Computed values

hexagonal YPt2Sb (P63/mmc, #194)
functional: GGA-PBEsol
theoretical E_gap: 0.00 eV

Hf2S3Se (Fmm2), at 12 GPa
functional: HSE06+D3(BJ)
theoretical E_gap: 0.00 eV

rhombohedral Ca2In3GaB4O14 (R3, #146)
functional: GGA-PBEsol
theoretical E_gap: 2.78 eV

tetragonal CdZn4Se5 (I-4m2, #119), on the lattice of PbZn4Se5
functional: HSE06
theoretical E_gap: 1.78 eV
lab value: Cd0.2Zn0.8Se (alloy, zincblende, F-43m): band gap = 2.37 eV (film, 300 K, spectroscopic ellipsometry)

cubic tellurium (Pm-3m, #221), at 1.5 GPa
functional: HSE12s
theoretical E_gap: 0.00 eV
lab value: Te (P3121) at ambient pressure: band gap = 0.34 eV (direct)

orthorhombic Mg3HgTeSe3 (Imm2, #44)
functional: RS-DDH
theoretical E_gap: 1.60 eV

monoclinic Ta3NbN5 (Cm, #8)
functional: PBEsol+DMFT
theoretical E_gap: 0.00 eV

tetragonal V2TaIr9 (P4/mmm, #123)
functional: r²SCAN
theoretical E_gap: 0.00 eV

rutile-type zirconium(IV) oxide (P42/mnm, #136)
functional: GW (G0W0 from PBEsol)
theoretical E_gap: 5.26 eV
lab value: ZrO2 (phase not stated): band gap = 5.8 eV (indirect)

rhombohedral Sn3SbO4F3 (R3, #146), on the lattice of Sn3AsO4F3
functional: HSE06
theoretical E_gap: 3.66 eV

Fr2KAlCl6 (Fm-3m)
functional: LDA
theoretical E_gap: 4.16 eV

monoclinic Ba2La2O5 (P21/c, #14)
functional: evGW0@r2SCAN
theoretical E_gap: 5.86 eV

tetragonal Cu2CdGeTe4 (I-42m, #121)
functional: rSCAN
theoretical E_gap: 0.15 eV

ε-cobalt metal (P4132, #213), -2.4% biaxial strain in the (001) plane
functional: HSE06
theoretical E_gap: 0.00 eV
lab value: unstrained Co (P63/mmc): band gap = 0 eV (a metal, no gap)

rhombohedral Cs2Rb2KCuBi2 (R-3m, #166)
functional: LDA
remark: doubtful: the gap is so narrow that the bands may be crossed or inverted
theoretical E_gap: 0.08 eV

Ca4ZnSe5 (R-3m)
functional: HSE06
theoretical E_gap: 2.92 eV

orthorhombic sulfurous anhydride (Aea2, #41), +1% uniaxial strain along [010]
functional: GW (G0W0 from r2SCAN)
theoretical E_gap: 7.06 eV

rhombohedral Sc4CdCu2Zn (R-3m, #166), +0.75% biaxial strain in the (0001) plane
functional: r²SCAN
theoretical E_gap: 0.00 eV

orthorhombic Ni8Al2P (Immm, #71)
functional: r²SCAN
theoretical E_gap: 0.00 eV

rhombohedral CdAlBSnO6 (R3, #146)
functional: r2SCANh
theoretical E_gap: 3.61 eV

rhombohedral SrCaIrRh3 (R3m, #160)
functional: vdW-DF3-opt2
theoretical E_gap: 0.00 eV

trigonal HfSn2PtS8 (P3m1, #156), +3.6% biaxial strain in the (0001) plane, other dimensions held
functional: B1WC
theoretical E_gap: 1.53 eV

monoclinic Ge4SeTe3 (Cm, #8)
functional: GW (G0W0 from HSE06)
theoretical E_gap: 0.53 eV

Ta7Co (Pm-3), +1.5% biaxial strain in the (001) plane, other dimensions held
functional: r²SCAN
theoretical E_gap: 0.00 eV

hexagonal RuAl3 (P63/mmc, #194), -2% biaxial strain in the (11-20) plane
functional: PBEsol+DMFT
theoretical E_gap: 0.00 eV

tetragonal Rh3Ni3Ag2Al8 (P4/mmm, #123)
functional: HSE06
theoretical E_gap: 0.00 eV

orthorhombic Fe5CoGa2 (Pbam, #55)
functional: LAK
theoretical E_gap: 0.00 eV

rhombohedral Y2AsPO6 (R3m, #160)
functional: r²SCAN
theoretical E_gap: 3.93 eV

trigonal Ba3Au2Zn2P4 (P-3m1, #164), at 8 GPa
functional: HSE06
theoretical E_gap: 0.00 eV

tetragonal La2Rh4PdBi3 (P-4m2, #115)
functional: N12
theoretical E_gap: 0.00 eV

orthorhombic CuAg (Pmma, #51), on the lattice of AgAu
functional: GGA-PBEsol
theoretical E_gap: 0.00 eV

monoclinic Ni4Au2CuAgPb8 (C2/m, #12), at 1 GPa
functional: HSE06
theoretical E_gap: 0.00 eV